Computed values

Q: What does MACE-MPA-0 (machine-learned potential) give for BaGa2In2O10Sr3 in No. 1?
A: The cell volume per atom is 15.5 Å^3/atom.

Q: What does HSE06 give for cubic F6GeK2?
A: The cell volume per atom is 16.1 Å^3/atom.
As measured, F6GeK2 (P-3m1) has a volume of 14.13 Å³/atom (diffraction).

Q: What does r²SCAN give for Ge2Ir2Sr in No. 139?
A: The cell volume per atom is 19.1 Å^3/atom.

Task: estimate the SevenNet-0 (machine-learned potential) result for CeCuOS in No. 129.
Answer: cell volume per atom 16.0 Å^3/atom
In the lab, CeCuOS (P4/nmm) shows a volume of 16.06 Å³/atom (diffraction).